First-principles data

| Formula | Symmetry | System | Method | Volume per atom [Å³ per atom] | observed |
|---|---|---|---|---|---|
| Co3Fe4Pt | P4/mmm | -1% equibiaxial strain in (100) | GGA-PBE | 12.2 | - |
| Nb (niobium) | Im-3m | - | GGA-PBEsol | 17.7 | volume 18.56 Å³/atom (diffraction) |